Calculations on the Pd-Al compound PdAl2 (space group Fm-3m) with LDA yield a calculated band gap of 0.00 eV. With OFR2, we obtain for rutile WO2 (space group P42/mnm) a volume of 11.0 Å³ per atom. As measured, WO2 (P21/c) has a volume of 11.09 Å³/atom (diffraction). Calculations on hafnium zirconium boride (HfZrB) (space group C2/m) with r²SCAN yield a density of states within about 0.4 eV of the Fermi level of 0.536 states/eV per atom. Calculations on B2 ScAg (space group Pm-3m) with GGA-PBEsol yield a density of states within about 0.2 eV of the Fermi level of 0.859 states/eV per atom and a mean Fermi velocity of 4.347 10⁵ m/s.